According to DFT (r2SCAN), rhombohedral YPt<sub>7</sub>Si<sub>6</sub> (R-3m, no. 166) has a crystallographic density D<sub>x</sub> of 10.88 g/cm³, an E<sub>coh</sub> per atom of 5.85 eV/atom and a total DOS at the Fermi energy of 0.286 per eV per atom.
At the r2SCAN, without spin-orbit coupling, over all directions level, cubic SiC (I-43d, no. 220) shows an electron band mass of 0.40 m0. Experimentally, SiC (6H, P63mc) has an electron mass of 0.61 m_e.
According to DFT (r2SCAN), the (20-21) surface of hexagonal Ti<sub>3</sub>N (P6<sub>3</sub>22, no. 182) has a surface energy of 2.51 J/m2.
At the r2SCAN+rVV10 level, orthorhombic CsNd<sub>12</sub>Co<sub>12</sub>Si<sub>12</sub> (Cmmm, no. 65) shows an area-averaged γ of the equilibrium crystal shape (ECS) of 0.44 J/m2, a dominant facet family's share of the equilibrium crystal shape (ECS) area of 79 %, a flatness of the minimum-surface-energy crystal shape of 6.92, an elongation ratio of the Wulff shape of 1.03, a sphericity Ψ of the equilibrium particle shape of 0.53 and a 5 nm particle formation energy of -0.463 eV/atom.
At the DFT (r2SCAN) level, LiSc7Al(NH)(NH2)3F20 (P1) shows a shear modulus of 33 GPa and a Young's modulus of 77 GPa.
At the r2SCAN+rVV10 level, CdAs2O6 (P-31m) shows a crystallographic density D<sub>x</sub> of 6.03 g/cm³ and an E<sub>coh</sub> per atom of 4.20 eV/atom.
According to DFT (r2SCAN), hexagonal PtCu (P-6m2, no. 187) has a bulk modulus B of 217 GPa.
According to r2SCAN+rVV10, orthorhombic Sc<sub>4</sub>TaN<sub>5</sub> (Immm, no. 71) has a crystallographic density D<sub>x</sub> of 6.50 g/cm³, an energy relative to the most stable decomposition products of 37 meV per atom, an E<sub>coh</sub> per atom of 7.02 eV/atom and a total DOS at the Fermi energy of 0.17 per eV per atom.
According to r2SCAN+rVV10, orthorhombic PbO (Aem2, no. 39) has an average volume per atom of 19.1 Å³/atom. As measured, PbO (P4/nmm) has a volume of 19.65 Å³/atom (30 K, diffraction).
At the DFT (r2SCAN) level, rhombohedral Co<sub>3</sub>PtAl<sub>4</sub> (R-3m, no. 166) shows a maximum local magnetic moment of 1.17 μB, a magnetization of 0.00 T, a magnitude of the spin polarisation P at the Fermi energy of 0.00 % and an energy by which FM order is favored over the best competing order of -38.1 meV per magnetic atom.
According to DFT (r2SCAN), trigonal Y<sub>3</sub>Hg<sub>2</sub>Ga<sub>4</sub>Ge<sub>2</sub> (P-3m1, no. 164) has an average volume per atom of 21.9 Å³/atom.
At the DFT (r2SCAN) level, VNi12CuZn2 (P4/mmm) (remark: the magnetic order is undecided) shows a maximum local magnetic moment of 0.62 μB, a magnetization of 0.30 T, a magnitude of the spin polarisation P at the Fermi energy of 62 % and an energy by which FM order is favored over the best competing order of 2 meV per magnetic atom.
According to HSE06+D3, triclinic CdCl<sub>2</sub>·H<sub>2</sub>O (P-1, no. 2) has an average volume per atom of 17.0 Å³/atom.
At the DFT (r2SCAN) level, the (100) surface of LaNiSi (P213) (no spin) shows a surface energy of 1.29 J/m2.
According to DFT (r2SCAN), the (001) surface of tetragonal Rh<sub>2</sub>Ti<sub>3</sub>Cl<sub>18</sub> (I4<sub>1</sub>22, no. 98) (remark: on (001), next to Cl and Rh) has a r²SCAN barrier height ΔE‡ for dissociating adsorbed H<sub>2</sub> of 0.22 eV, an E<sub>TS</sub>(H<sub>2</sub> dissociation, r²SCAN) of -0.39 eV and an E<sub>ads</sub>(dissociated H<sub>2</sub>, adjacent fragments, r2SCAN) of -1.03 eV.
At the DFT (r2SCAN) level, cubic CoAs<sub>2</sub> (Fm-3m, no. 225) shows a calculated electronic band gap of 0.00 eV. In experiments on CoAs2 (P21/c), the band gap is 0.35 eV (thermal gap, approximate).